We ran HSE06 on In3B2As5 [Imm2] and found that its ΔEf is -0.03 eV/atom.

When Cs2SCl4IBr [I4mm] is calculated with LDA (remark: doubtful: it relaxed to a cell whose proportions differ from the given one's by over 8%), the calculated energy band gap is 0.78 eV.

We ran r²SCAN on magnesium boron nitride [P4/mmm] (-1.2% uniaxial strain parallel to [110]) and found that its lowest q = 0 optical phonon frequency ν_opt (minus sign if imaginary) is 149.5 cm⁻¹, its mean κ_lat (T = 300 K) is 17.60 W/mK, its phonon thermal conductivity perpendicular to the c-axis at 300 K is 19.94 W/mK, its c-axis κ_lat at 300 K is 12.93 W/mK and its orientation-averaged phonon thermal conductivity at 300 K for isotopically pure material is 18.11 W/mK.

We ran SevenNet-0 (machine-learned potential) on TaZrVN3 [P-6] and found that its second-order elastic constant C44 is 48.12 GPa, its Voigt-Reuss-Hill Poisson ratio ν_VRH is 0.388, its longitudinal sound velocity vl (polycrystalline) is 5.990 km/s, its polycrystalline transverse sound velocity is 2.563 km/s and its Debye temperature from elastic wave velocities is 382.8 K.

When Rh10SnPb [C2/m] is calculated with GGA-PBEsol (remark: doubtful: it relaxed to a cell whose proportions differ from the given one's by over 8%), the ΔEf is -0.04 eV/atom.

We ran r²SCAN on Ca6S5 [C2/m] (remark: doubtful) and found that its directionally averaged hole effective mass (harmonic mean) is 2.181 m_0.

When BaCaAs2 [P-6m2] is calculated with GGA-PBEsol, the cell volume per atom is 30.5 A^3/atom.

When Ta2MoCo [P4/mmm] is calculated with GGA-PBEsol, the lowest q = 0 optical phonon frequency ν_opt (minus sign if imaginary) is 88.27 cm⁻¹.

When Na2AgAs [Cmcm] is calculated with PET-OMAD-S+D3(BJ) (machine-learned potential), the cell volume per atom is 20.8 A^3/atom. Experimentally, Na2AgAs (C2221) has a volume of 22.60 Å³/atom (diffraction).

We ran N12 on K2LiYI6 [Fm-3m] (remark: without LO-TO splitting) and found that its highest optical phonon frequency at Γ is 195 cm⁻¹.

When CsSnSb [R3m] is calculated with LDA, the calculated energy band gap is 0.26 eV.

We ran MS2 on Hf4CuGa [I422] (remark: doubtful: it includes the strain energy of another functional's geometry) and found that its ΔEf is -0.26 eV/atom.